How well do first-principles methods describe ZrW2 (Fd-3m)?

Superconducting temperature
- lab: 2.16 K
- calculated, PBEsol + SOC: 0 K
- calculated, Eliashberg theory (on r²SCAN's linear response, with PBEsol's spin-orbit correction), by isotropic Eliashberg theory: 0 K
- calculated, isotropic Eliashberg theory in PBEsol: 0 K
- calculated, anisotropic Eliashberg theory in PBEsol: 0 K
- calculated, r2SCAN meta-GGA: 0 K

Volume
- lab: 18.36 Å³/atom (diffraction)
- calculated, DFT (PBE): 18.7 Å³/atom
- calculated, PBE+rVV10L: 18.57 Å³/atom
- calculated, PET-OMAD-S (machine-learned potential): 18.16 Å³/atom
- calculated, SCAN: 18.18 Å³/atom
- calculated, MACE-MPA-0 (machine-learned potential): 18.82 Å³/atom
- calculated, r²SCAN+rVV10: 18.38 Å³/atom
- calculated, r2SCAN meta-GGA: 18.52 Å³/atom
- calculated, DFT (PBEsol): 18.16 Å³/atom
- calculated, DFT-LDA: 17.71 Å³/atom
- calculated, WC: 18.23 Å³/atom
- calculated, revPBE: 18.88 Å³/atom
- calculated, EAM (force field): 18.51 Å³/atom
- calculated, PET-MAD-S 1.6 (machine-learned potential): 18.62 Å³/atom
- calculated, PET-OMat-S (machine-learned potential): 18.76 Å³/atom